Calculated properties

We ran DFT-PBEsol on B2 LuAu (Pm-3m) and found that its near-Fermi-level density of states (DOS, window half-width ≈ 0.2 eV) is 0.483 states/eV per atom, its mean Fermi velocity ⟨v_F⟩ is 7.157 10⁵ m/s, its G_H is 40.34 GPa, its Young's modulus (Voigt–Reuss–Hill average) is 107.7 GPa, its C11 is 149.8 GPa and its C12 is 88.01 GPa.

We ran DFT-r2SCAN on Zn2Na (#227) and found that its near-Fermi-level density of states (DOS, window half-width ≈ 0.2 eV) is 0.305 states/eV per atom.

We ran DFT-PBEsol on TaAg3 (Pm-3m) and found that its near-Fermi-level density of states (DOS, window half-width ≈ 0.2 eV) is 1.784 states/eV per atom, its mean Fermi velocity ⟨v_F⟩ is 2.214 10⁵ m/s, its free-carrier plasma energy averaged over all directions is 4.448 eV and its direction-averaged resistivity scaling figure of merit (ρ_0λ) is 7.346 10⁻¹⁶ Ω m².

When bcc elemental sodium (-0.5% (110) biaxial strain) is calculated with DFT-PBEsol, the near-Fermi-level density of states (DOS, window half-width ≈ 0.2 eV) is 0.457 states/eV per atom, the mean Fermi velocity ⟨v_F⟩ is 10.71 10⁵ m/s, the free-carrier plasma energy averaged over all directions is 6.032 eV, the direction-averaged resistivity scaling figure of merit (ρ_0λ) is 13.96 10⁻¹⁶ Ω m², the strain energy is 0.025 meV atom⁻¹ and the mean in-plane stress σ_∥ (positive = tensile) is -0.051 GPa. Experimentally, unstrained Na (bcc, Im-3m) has a plasma energy of 5.71 eV (optical).

We ran DFT (LDA) on Mg4Ba (#139) and found that its near-Fermi-level density of states (DOS, window half-width ≈ 0.2 eV) is 0.847 states/eV per atom.

When trinickel silicide (Ni3Si) (#221) (+1.6% [111] uniaxial strain) is calculated with DFT-PBE (remark: doubtful), the near-Fermi-level density of states (DOS, window half-width ≈ 0.2 eV) is 0.482 states/eV per atom.

We ran DFT-PBEsol on IrLaSi3 (#107) (+1% (001) biaxial strain) and found that its near-Fermi-level density of states (DOS, window half-width ≈ 0.2 eV) is 0.333 states/eV per atom, its free-carrier plasma energy averaged over all directions is 3.998 eV, its ħω_p,ab is 4.008 eV, its Drude plasma energy ħω_p along the c axis is 3.976 eV, its direction-averaged resistivity scaling figure of merit (ρ_0λ) is 18.21 10⁻¹⁶ Ω m² and its in-plane ρλ product is 18.51 10⁻¹⁶ Ω m².

We ran LDA (VWN) on WZrC (#156) and found that its near-Fermi-level density of states (DOS, window half-width ≈ 0.2 eV) is 0.592 states/eV per atom and its mean Fermi velocity ⟨v_F⟩ is 2.132 10⁵ m/s.

We ran r²SCAN+SOC on TiP-type ZrAs (P63/mmc) and found that its near-Fermi-level density of states (DOS, window half-width ≈ 0.2 eV) is 0.320 states/eV per atom.

When Ta3Nb (#123) (cell parameters taken from NbMo3) is calculated with DFT-PBEsol, the near-Fermi-level density of states (DOS, window half-width ≈ 0.2 eV) is 1.241 states/eV per atom, the mean Fermi velocity ⟨v_F⟩ is 5.764 10⁵ m/s, the free-carrier plasma energy averaged over all directions is 9.731 eV, the ħω_p,ab is 9.706 eV, the Drude plasma energy ħω_p along the c axis is 9.781 eV and the direction-averaged resistivity scaling figure of merit (ρ_0λ) is 3.867 10⁻¹⁶ Ω m².

When Ti2WRu3 (P4/mmm) is calculated with vdW-DF-cx, the near-Fermi-level density of states (DOS, window half-width ≈ 0.2 eV) is 0.640 states/eV per atom.

When Al3NiCoRh (#99) is calculated with DFT-PBEsol, the near-Fermi-level density of states (DOS, window half-width ≈ 0.2 eV) is 0.447 states/eV per atom, the electron spin polarization in an energy window around E_F is 13.22 %, the G_H is 95.26 GPa, the Young's modulus (Voigt–Reuss–Hill average) is 244.8 GPa, the C11 is 274.8 GPa and the C12 is 142.3 GPa.

We ran DFT-PBEsol on Al3Os2 (#139) and found that its near-Fermi-level density of states (DOS, window half-width ≈ 0.2 eV) is 0.397 states/eV per atom, its free-carrier plasma energy averaged over all directions is 4.418 eV, its ħω_p,ab is 5.097 eV, its Drude plasma energy ħω_p along the c axis is 2.572 eV, its direction-averaged resistivity scaling figure of merit (ρ_0λ) is 14.98 10⁻¹⁶ Ω m² and its in-plane ρλ product is 11.54 10⁻¹⁶ Ω m².

When tetra-auricupride (CuAu) is calculated with DFT-PBE, the near-Fermi-level density of states (DOS, window half-width ≈ 0.2 eV) is 0.298 states/eV per atom and the mean Fermi velocity ⟨v_F⟩ is 9.702 10⁵ m/s.

When face-centered cubic palladium (+2.4% uniaxial deformation along [001], cell otherwise fixed) is calculated with DFT-PBE, the near-Fermi-level density of states (DOS, window half-width ≈ 0.2 eV) is 2.305 states/eV per atom, the mean Fermi velocity ⟨v_F⟩ is 2.698 10⁵ m/s, the free-carrier plasma energy averaged over all directions is 6.815 eV, the ħω_p,ab is 6.812 eV, the Drude plasma energy ħω_p along the c axis is 6.820 eV and the direction-averaged resistivity scaling figure of merit (ρ_0λ) is 4.404 10⁻¹⁶ Ω m². When unstrained Pd (Fm-3m) is measured, the plasma energy is 5.46 eV (Drude fit by eye to infrared optical constants) and the plasma energy is 6.5 eV (crystalline, Drude fit).

When NaAlGa (P4/nmm) (on the lattice of NaAlSi) is calculated with revPBE+D3(BJ), the near-Fermi-level density of states (DOS, window half-width ≈ 0.2 eV) is 0.378 states/eV per atom.